Calculated properties

## KCr3O8 (C2/m), +1% uniaxial deformation along [001]
DFT (PBEsol) results
remark: doubtful: the gap is so narrow that the bands may be inverted
effective mass of electrons: 1.05 m_0

## AgSn (Pm-3m)
DFT (LDA) results
volume: 21 Å³ per atom

## Ta2GeSi3 (C2)
DFT (PBEsol) results
average nearest-neighbor distance at the 10-coordinate Ta site: 2.728 Å

## Na2O (Pn-3m)
DFT (PBEsol) results
volume: 21 Å³ per atom
experiment: Na2O (Fm-3m): volume 14.25 Å³/atom (diffraction)